DFT results

Calculations on InB<sub>3</sub>Sb<sub>2</sub>As<sub>2</sub> (space group Cm) with PET-OMAD-S (machine-learned potential) yield a G<sub>VRH</sub> of 52.23 GPa, a polycrystalline Young's modulus (Hill) of 130.7 GPa, a ν<sub>H</sub> of 0.252, an aggregate compressional wave velocity V<sub>P</sub> of 5.128 km s⁻¹, a transverse acoustic velocity v<sub>T</sub> in polycrystalline form of 2.955 km s⁻¹ and a Θ<sub>D</sub> (elastic) of 367.7 K.

With mBEEF, we obtain for chalcopyrite ZnGeAs<sub>2</sub> (space group I-42d) a V/N of 22.8 Å³ per atom. Experimentally, it has a volume of 22.40 Å³/atom (diffraction).

With PBEsol+DMFT, we obtain for RuPt (space group P4/mmm) (+6.75% shear deformation between [100] and [001]) a largest screened d-shell local moment in the paramagnetic phase of 0.261 μ_B, a maximum short-time (τ = 0) d-shell moment of 1.621 μ_B and a ratio of the quasiparticle effective mass to the band mass of 1.208.

Calculations on CuHfN<sub>2</sub> (space group P3m1) with r2SCAN meta-GGA yield a calculated band gap of 0.00 eV.

With r2SCAN meta-GGA, we obtain for Ga<sub>3</sub>AlAsSb<sub>3</sub> (space group Pmm2) a m<sub>e</sub>* of 0.13 m0.

With HSE06 hybrid DFT, we obtain for MgIn2Se4 (space group Fd-3m) a V/N of 25.9 Å³ per atom.

Calculations on SrMgCuZn (space group R3m) with r2SCAN meta-GGA yield a basal-plane ρλ of 11.50 10⁻¹⁶ Ω m² and a ρλ along the c-axis of 19.78 10⁻¹⁶ Ω m².

Calculations on GeS<sub>2</sub> (space group P4<sub>2</sub>/nmc) (+2.4% shear deformation between [100] and [001]) with DFT-LDA yield a strain energy E<sub>s</sub> of 0.442 meV/atom and a shearing stress of 0.289 GPa.

Calculations on LaAu<sub>2</sub>Zn<sub>2</sub> (space group I4/mmm) (uniaxial strain ∥ [001]: +1.5%, transverse dimensions constant) with HISS+SOC yield a calculated band gap of 0.00 eV.

With LAK, we obtain for ZnNbPt2 (space group P4/mmm) (on the lattice of MgNbPt2) (remark: doubtful) an avg. Fermi velocity v<sub>F</sub> of 5.803 10⁵ m/s.

With PET-MAD-S 1.6 (machine-learned potential), we obtain for YPdIn (space group P-62m) a V/N of 21.8 Å³ per atom.

With MS-PBEl, we obtain for Pt3Cd (space group R-3m) a V/N of 15.8 Å³ per atom.